Calculated properties

Ba1 Ge1 Mn1 in P4/nmm (at 4 GPa) was studied in WC, where its N(E) within ~0.2 eV of EF equals 0.874 states/eV per atom, its spin polarization near the Fermi level equals -30.24 % and its largest atomic spin magnetic moment equals 2.214 Bohr magnetons. In the lab, Ba1 Ge1 Mn1 (P4/nmm) at ambient pressure shows an ordered moment of 3.7 μB (powder, for Mn, neutron diffraction). Within r2SCAN+SOC, Ba1 Cu2 Mg2 in I4/mmm (+1.5% uniaxial strain along [001]) is found to have a N(E) within ~0.2 eV of EF of 0.530 states/eV per atom and a longitudinal stress in uniaxial tension (+) or compression (−) of 0.554 GPa. Au1 Pd1 Zn1 in Cm was studied in r²SCAN, where its N(E) within ~0.2 eV of EF equals 0.213 states/eV per atom. Within GGA-PBEsol, As2 B5 N3 in Imm2 is found to have a N(E) within ~0.2 eV of EF of 0.043 states/eV per atom, a polycrystalline shear modulus in the Voigt-Reuss-Hill approximation of 181.3 GPa, a VRH-averaged elastic modulus E of 425.5 GPa, a Poisson's ratio from the Hill-averaged bulk and shear moduli of 0.173, a speed of sound (longitudinal, polycrystalline) of 9.811 km s⁻¹ and a S-wave velocity of the polycrystalline material of 6.168 km s⁻¹. As1 Cu3 S4 in P-43m was studied in OFR2, where its N(E) within ~0.2 eV of EF equals 0.312 states/eV per atom. Within HSE, Hf1 Re1 Si1 in P-62m is found to have a N(E) within ~0.2 eV of EF of 0.211 states/eV per atom. Ag4 Ga1 Mg1 Zn2 in P4/mmm was studied in LDA, where its N(E) within ~0.2 eV of EF equals 0.253 states/eV per atom. Within SG4, Sc2 Se1 Te1 in P-6m2 is found to have a N(E) within ~0.2 eV of EF of 0.720 states/eV per atom and an avg. Fermi velocity vF of 3.124 10⁵ m/s. C1 Si1 Sn1 in P-3m1 (-1.5% uniaxial strain along [1-100]) was studied in revTPSS, where its N(E) within ~0.2 eV of EF equals 0.138 states/eV per atom. Within r2SCAN+SOC, Au2 Sr1 Zr1 in P4/mmm (on the lattice of SrZrPt2) is found to have a N(E) within ~0.2 eV of EF of 0.792 states/eV per atom and an avg. Fermi velocity vF of 3.631 10⁵ m/s. AlNi in R-3m was studied in r2SCAN+rVV10, where its N(E) within ~0.2 eV of EF equals 0.389 states/eV per atom and its avg. Fermi velocity vF equals 6.460 10⁵ m/s. Pd1 Si2 Y3 Zn3 in P-62m was studied in r2SCAN+rVV10, where its N(E) within ~0.2 eV of EF equals 0.395 states/eV per atom. Within rev-vdW-DF2, Sr2Pt2Al in Immm is found to have a N(E) within ~0.2 eV of EF of 0.449 states/eV per atom. lutetium disilicide (LuSi2) in I4_1/amd was studied in GGA-PBEsol, where its N(E) within ~0.2 eV of EF equals 0.350 states/eV per atom, its direction-averaged Drude plasma frequency equals 5.189 eV, its in-plane Drude plasma frequency equals 4.290 eV, its Drude plasma energy ħω_p along the c axis equals 6.631 eV, its directionally averaged resistivity–mean free path product equals 14.10 10⁻¹⁶ Ω m² and its (ρλ)_ab equals 19.11 10⁻¹⁶ Ω m². Within LDA, Nd2CuO4-type La2PdO4 is found to have a N(E) within ~0.2 eV of EF of 0.514 states/eV per atom. C1 N1 Ta1 W1 in Pmm2 was studied in r2SCAN-L, where its N(E) within ~0.2 eV of EF equals 0.072 states/eV per atom. Cr1 Hf1 N3 W1 in P3m1 was studied in r²SCAN, where its N(E) within ~0.2 eV of EF equals 0.428 states/eV per atom. Ni3Zn2Al in Cmmm was studied in r²SCAN, where its N(E) within ~0.2 eV of EF equals 0.431 states/eV per atom. RhPt5 in C2/m was studied in GGA-PBEsol, where its N(E) within ~0.2 eV of EF equals 1.819 states/eV per atom, its polycrystalline shear modulus in the Voigt-Reuss-Hill approximation equals 85.65 GPa, its VRH-averaged elastic modulus E equals 233.9 GPa, its Poisson's ratio from the Hill-averaged bulk and shear moduli equals 0.365, its speed of sound (longitudinal, polycrystalline) equals 4.473 km s⁻¹ and its S-wave velocity of the polycrystalline material equals 2.060 km s⁻¹. Ga1 Mg1 Ru1 in Pmmm was studied in HSE, where its N(E) within ~0.2 eV of EF equals 0.324 states/eV per atom, its avg. Fermi velocity vF equals 7.405 10⁵ m/s, its polycrystalline shear modulus in the Voigt-Reuss-Hill approximation equals 56.25 GPa, its VRH-averaged elastic modulus E equals 144.1 GPa, its Poisson's ratio from the Hill-averaged bulk and shear moduli equals 0.281 and its speed of sound (longitudinal, polycrystalline) equals 5.539 km s⁻¹. Nb4TaMo3 in P4/mmm was studied in r²SCAN, where its N(E) within ~0.2 eV of EF equals 0.831 states/eV per atom. Ge2 Mg1 Pt1 Y1 in I-4m2 was studied in PBEsol+SOC, where its N(E) within ~0.2 eV of EF equals 0.198 states/eV per atom. KSe8 in I4/mmm was studied in HISS, where its N(E) within ~0.2 eV of EF equals 0.447 states/eV per atom. Ti2Nb2C3 in I4/mmm (on the lattice of Ti2W2C3) was studied in LAK, where its N(E) within ~0.2 eV of EF equals 0.510 states/eV per atom.